When trigonal CoAgAl [P3m1] (biaxially strained by +1.6% in the (0001) plane) is calculated with r2SCAN, the electronic density of states near the Fermi level (within about 0.2 eV) is 0.408 states/eV per atom, the mean Fermi velocity ⟨vF⟩ is 4.993 10⁵ m/s, the spin polarisation in the vicinity of the Fermi level is -10.64 %, the largest atomic spin magnetic moment is 1.669 Bohr magnetons, the strain-induced change in total energy is 5.941 meV per atom and the average in-plane stress (tensile positive) is 3.898 GPa.

We ran HSE06@PBE on monoclinic In2GaAl3N6 [Cm] (+1.5% shear, axes [100] and [010]) and found that its calculated band gap is 2.8 eV.

We ran PBEsol on rhombohedral Mn2NiAuSb2 [R3m] (under 8 GPa) and found that its electronic density of states near the Fermi level (within about 0.2 eV) is 0.351 states/eV per atom, its spin polarisation in the vicinity of the Fermi level is 0.56 % and its largest atomic spin magnetic moment is 3.743 Bohr magnetons.

We ran PBE on PtAuSn8 [C222] (+2.4% biaxial strain in the (010) plane, other dimensions held) and found that its mean NN distance is 2.871 Å, its shortest Au nearest-neighbour distance is 2.966 Å and its d_max from Au to its first coordination shell is 2.970 Å.

We ran PET-OMAD-S (machine-learned potential) on InGaO3 [Cm] and found that its mean atomic volume is 12 A^3/atom. Measurements on InGaO3 (P63/mmc) find a volume of 11.42 Å³/atom (diffraction).

When a nanosheet of BiVBr6 (uniaxial strain of +3% parallel to the shortest primitive vector, no Poisson relaxation) is calculated with PBE, the EA is 5.8 eV.

When cubic MnHg [Pm-3m] (lattice parameters set to MnZn values) is calculated with PBEsol, the calculated band gap is 0.0 eV.

We ran HSEsol on cubic Mg4TiN4 [P-43m] (lattice parameters set to Mg4ZrN4 values) and found that its calculated band gap is 3.2 eV.

When cubic perovskite KNbO3 (+1.2% [111] uniaxial strain) is calculated with GW (G₀W₀@PBE), the calculated band gap is 2.3 eV.

We ran LDA on NiAs-type SnCu and found that its electronic density of states near the Fermi level (within about 0.2 eV) is 0.320 states/eV per atom and its mean Fermi velocity ⟨vF⟩ is 11.24 10⁵ m/s.

When cubic Mg3Bi [Pm-3m] is calculated with PET-OMat-S (machine-learned potential), the B0 is 36 GPa.

When ScAgBr4 [P2/m] (-2.4% uniaxial strain along [001]) is calculated with PET-MAD-S 1.6+D3(BJ) (machine-learned potential), the strain-induced change in total energy is 1.861 meV per atom and the axial stress under uniaxial loading (tensile positive) is -0.841 GPa.

We ran LDA on orthorhombic ordered Zr0.5Ti0.5Si [Pmc21] (-2% [100] uniaxial strain) and found that its electronic density of states near the Fermi level (within about 0.2 eV) is 0.319 states/eV per atom, its strain-induced change in total energy is 4.329 meV per atom and its axial stress under uniaxial loading (tensile positive) is -4.219 GPa.

When monoclinic Sn2Si4C3Ge3 [Cm] is calculated with r2SCAN, the a is 19.10 Å, the lattice parameter b is 3.569 Å, the c-axis lattice parameter is 6.021 Å, the volumetric mass density is 4.885 g/cm^3, the mean NN distance is 2.087 Å and the conventional unit-cell parameter β is 91.20 deg.

When cuprite Cu2O (+1.5% [111] uniaxial strain) is calculated with PBEsol (remark: without LO-TO splitting), the highest phonon wavenumber at q = 0 (without LO–TO splitting) is 658 cm⁻¹. When unstrained Cu2O (Pn-3m) is measured, the highest zone-centre phonon is 79 meV (Γ4- (Γ15-) mode).

We ran GW (G₀W₀@PBEsol) on orthorhombic GeSi2 [Imma] (under 1.5 GPa) and found that its calculated band gap is 0.9 eV.